First-principles data

Cs2O2 (Immm) | DFT-r2SCAN | volume 26.3 Å³/atom [lab value: volume = 26.11 Å³/atom (diffraction)]
Cl<sub>2</sub>CsI (R-3m) | DFT-HSE06 | computed band gap 3.27 eV
Ba4Sb2ICl (R-3m) | an optimally tuned hybrid (PBE-based, with a spin-orbit correction) | computed excess of the least direct gap over the band gap, by the optimally tuned hybrid 0.20 eV
Ca<sub>2</sub>Sb (I4/mmm) | DFT-r2SCAN | volume 31.6 Å³/atom [lab value: Ca2Sb (I4mm): volume = 30.04 Å³/atom (diffraction)]
rock-salt CaS (Fm-3m) | r2SCAN+rVV10 | magnetic moment 0.00 μB/atom
O<sub>2</sub>Sc<sub>2</sub>Se<sub>11</sub>Ta<sub>4</sub> (C2/m) | r2SCAN+rVV10 | density 6.49 g/cm³ | energy above competing phases 66 meV/atom | cohesive energy 5.48 eV/atom
LiPbTb<sub>3</sub>Te<sub>3</sub> (Pm-3m) | DFT-r2SCAN | formation energy -1.40 eV/atom
tetragonal CsZn4GeAs2 (P4/mmm) | DFT-r2SCAN | formation energy -0.29 eV/atom